Simulation summary

S2O4Cl2 (space group P1) by rev-vdW-DF2 → net magnetic moment μ 0.0 μ_B/atom
Co3KO6 (space group C2/m) by r²SCAN → E_f -1.4 eV/atom
Ga2AgLiS4 (space group I-4) by r²SCAN → crystal density 3.82 g/cm³, energy above the convex hull of competing phases -1 meV/atom, cohesive energy Ec 3.64 eV/atom
Mg2FeH5 (space group I4/mmm) by HSE06 → calculated bandgap energy 2.3 eV
thallium tetrafluoroaluminate (space group C2/c) by r²SCAN → cell volume per atom 14 Å^3/atom; vs observed: TlAlF4 (P4/mmm): volume 14.23 Å³/atom (diffraction)
yttrium monohydride (space group P-3m1) by PBE → E_f -0.5 eV/atom
Ga2BaSiS6 (space group P1) by PBE → crystal density 3.45 g/cm³, energy above the convex hull of competing phases 7 meV/atom, cohesive energy Ec 4.05 eV/atom; vs observed: Ga2BaSiS6 (trigonal, R3): density 3.622 g/cm³ (calculated from lattice parameters, X-ray)
YFeNiGeSi (space group Imm2) by r²SCAN → crystal density 6.44 g/cm³, energy above the convex hull of competing phases 38 meV/atom, cohesive energy Ec 5.04 eV/atom, DOS at the Fermi level 0.57 per eV per atom
actinium iodide (space group Cmcm) by r2SCAN+D4 → E_f -1.8 eV/atom
Cu4Rb4Br8Cl3 (space group Cmmm) by r2SCAN+rVV10 → shear modulus μ 15 GPa, elastic modulus 40 GPa
GdLu2ScO6 (space group P-1) by PBE → cell volume per atom 14 Å^3/atom
NiCs2Se4 (space group C2/m) by r2SCAN+rVV10 → cell volume per atom 32 Å^3/atom